Calculated properties

N$_3$Sc$_2$Zr, (001) film, ≈10-Å-thick layer, film plane {110} in the underlying cubic frame / DFT (r2SCAN) / E$_{vac}$ − E$_F$ 2.20 eV
orthorhombic GeSe / r2SCAN+rVV10 / unit cell dimension a 11.00 Å / b lattice parameter 3.795 Å / length of lattice vector c 4.563 Å [experiment: a = 10.84 Å (orthorhombic layered alpha phase, powder, Pnma setting, X-ray diffraction reference card, on the paper's own axes)]
Cd5SeTe4 [I-4m2], As substituting for Te (site 2 of 2), 1 in 12 / DFT (PBEsol) (remark: doubtful: it relaxed to a cell whose proportions differ from the given one's by over 8%) / substitution energy 1.49 eV
Ca4Ga2Al [R-3m] / MACE-MPA-0 (machine-learned potential) (remark: without LO-TO splitting) / top zone-centre optical mode 201 1/cm
ordered PbSnS$_{1.5}$Se$_{0.5}$ [No. 99], (110) face, thickness t = 11.7 Å / hybrid DFT (HSE06) / valence band maximum below the vacuum level 4.70 eV
WC-type SeZr, Se$_{\mathrm{Zr}}^{0}$ center, cell size N$_{atoms}$ = 54 / DFT (LDA) / electronic DOS in a window of about ±0.4 eV centered on the Fermi energy 0.308 states/eV per atom
ordered Sb$_2$S$_{1.5}$Se$_{1.5}$ [No. 26], sheet, 2 layers thick / DFT (LDA) (remark: doubtful) / valence band maximum below the vacuum level 5.53 eV
Ca3Ni2Sn4 [C2/m] / DFT (r2SCAN) / ΔH$_f$ -0.54 eV per atom
BrF$_2$HgRb [No. 11] / DFT (LDA) / m$_e$* 0.58 mₑ
Ti2Rh [I4/mmm], (001) surface, 14.5 Å film / r2SCAN-L / calculated band gap 0.00 eV [experiment: bulk Ti2Rh (phase not stated): band gap = 0 eV (a metal, no gap)]
AgBi$_2$Pt [No. 164], (11$\bar{2}$0) face, thickness t = 8.9 Å / hybrid DFT (HSE06) / E$_{vac}$ − E$_F$ 4.37 eV
CaCu4Si3 [P4/mmm], neutral Cu vacancy, 32-atom cell / r2SCAN+D3(BJ) / electronic DOS in a window of about ±0.4 eV centered on the Fermi energy 0.361 states/eV per atom